DFT-PBEsol predicts that BiNaS2 (space group #166) (cell parameters taken from NaDyS2) has a calculated E_g^dir of 1.517 eV. When BiNaS2 (alloy, Fm-3m) is measured, the band gap is 1.4 eV (nanostructure, optical absorption). DD-r²SCANH gives Ag3As2FrRb2 (space group #166) a calculated E_g^dir of 2.288 eV. HISS+SOC predicts that InAl3P2SbAs (space group Amm2) (at 1.5 GPa) has a calculated E_g^dir of 0.989 eV. DFT-HSE06 predicts that GaTe2Tl (space group #156) has a calculated E_g^dir of 0.326 eV. DFT-HSE06 gives ordered Mg0.5Zn0.5S (space group #122) (uniaxially strained by +3% along [110], zero transverse strain) a calculated E_g^dir of 3.674 eV, a strain energy per atom of 6.272 meV atom⁻¹ and a longitudinal stress in uniaxial tension (+) or compression (−) of 3.087 GPa. DFT-HSE06 gives MgH4O2Br2 (space group C2/m) a calculated E_g^dir of 5.952 eV. DFT-HSE06 predicts that BeCdHgS3 (space group #156) has a calculated E_g^dir of 1.904 eV. MN15 predicts that monoclinic AgCNS (under 4 GPa) has a calculated E_g^dir of 5.258 eV. rev-vdW-DF2 predicts that AgKSe4TaTl (space group #23) has a calculated E_g^dir of 1.797 eV. r²SCAN+rVV10+SOC predicts that Li7O6Ta (space group #146) (ε_biax = -2.4% in the (0001) plane) has a calculated E_g^dir of 5.223 eV. DFT-r2SCAN gives CuAu-ordered CuInS2 (ε_biax = +2% in the (100) plane) a calculated E_g^dir of 0.183 eV. In experiments on unstrained CuInS2 (I-42d), the band gap is 1.5 eV (optical absorption and thermoreflectance). DFT (LDA) gives ordered Mg0.25Zn0.75O (space group #166) (under 2 GPa) a calculated E_g^dir of 1.697 eV. When Mg0.25Zn0.75O (alloy, wurtzite, P63mc) is measured, the band gap is 3.8 eV (film, 300 K, optical absorption).